DFT results

Q: What does r2SCAN give for MnCo3 [P6_3/mmc]?
A: The highest magnetic moment on any atom is 3.37 Bohr magnetons, the saturation magnetisation μ_0M_s is 2.22 T, the magnitude of the spin polarisation of the Fermi-level density of states is 71 % and the energy by which FM order is favored over the best competing order is 38 meV per magnetic atom.
When Co0.75Mn0.25 (alloy, Fm-3m) is measured, the ordered moment is 0.6 μB (for Co, average moment) and the saturation moment per atom is 0.5 μB (magnetisation).

Q: What does r2SCAN+U give for CuCoB2O5 [P-1]?
A: The highest magnetic moment on any atom is 2.57 Bohr magnetons, the saturation magnetisation μ_0M_s is 0.00 T and the energy by which FM order is favored over the best competing order is -12 meV per magnetic atom.

Task: estimate the r2SCAN result for LiAgFeNbO5 [C2].
Answer: highest magnetic moment on any atom 3.59 Bohr magnetons, saturation magnetisation μ_0M_s 0.00 T and energy by which FM order is favored over the best competing order -370 meV per magnetic atom

Task: estimate the r2SCAN result for InTiWN2 [P3m1] (remark: the magnetic order is undecided).
Answer: highest magnetic moment on any atom 0.21 Bohr magnetons, saturation magnetisation μ_0M_s 0.00 T, magnitude of the spin polarisation of the Fermi-level density of states 0.00 % and energy by which FM order is favored over the best competing order -2 meV per magnetic atom

Q: What does r2SCAN give for LaHf4Mo2 [P4/nmm] (remark: the magnetic order is undecided)?
A: The highest magnetic moment on any atom is 0.38 Bohr magnetons, the saturation magnetisation μ_0M_s is 0.05 T, the magnitude of the spin polarisation of the Fermi-level density of states is 7 % and the energy by which FM order is favored over the best competing order is 0.0 meV per magnetic atom.

Q: What does r2SCAN give for Ti5Mn4SnH4 [Cmmm]?
A: The highest magnetic moment on any atom is 3.40 Bohr magnetons, the saturation magnetisation μ_0M_s is 0.55 T and the magnitude of the spin polarisation of the Fermi-level density of states is 9 %.

Q: What does r2SCAN+rVV10 give for Cr2Sn2S5 [P-1]?
A: The highest magnetic moment on any atom is 2.63 Bohr magnetons, the saturation magnetisation μ_0M_s is 0.00 T and the energy by which FM order is favored over the best competing order is -61 meV per magnetic atom.

Q: What does r2SCAN give for ZrMoO4 [I4_1md]?
A: The highest magnetic moment on any atom is 1.13 Bohr magnetons, the saturation magnetisation μ_0M_s is 0.32 T, the magnitude of the spin polarisation of the Fermi-level density of states is 100 % and the energy by which FM order is favored over the best competing order is 19 meV per magnetic atom.